First-principles data

tetragonal La4Zn2O (space group I4/mmm) was studied in HSE06 hybrid DFT, where its average volume per atom equals 27 Å³ per atom.

cubic ZrAuCuIn (space group F-43m) was studied in rSCAN, where its average volume per atom equals 18 Å³ per atom.

WSTe (space group R3m) (at 0.5 GPa) was studied in rev-vdW-DF2, where its average volume per atom equals 21 Å³ per atom.

Within r2SCAN meta-GGA, SrO (space group P63/mmc) is found to have an average volume per atom of 17 Å³ per atom. In the lab, SrO (Fm-3m) shows a volume of 14.99 Å³/atom (diffraction).